With DFT-PBEsol, we obtain for AlTaO$_{4}$ [No. 12] (-1% biaxial strain in the (001) plane) a volume of 11.6 Å³/atom. When unstrained AlTaO4 (C2/m) is measured, the volume is 11.73 Å³/atom (diffraction).
With PBE+D3(BJ), we obtain for VSeClBr [No. 44] a formation energy of -0.77 eV/atom.
With LAK, we obtain for Ti6NiZn [Pm-3] a computed band gap of 0.00 eV.
Calculations on BaSb$_{2}$ [No. 205] with DFT (LDA) (remark: doubtful: it includes the strain energy of another functional's geometry) yield an energy relative to the P21/m structure of 573.6 meV/atom.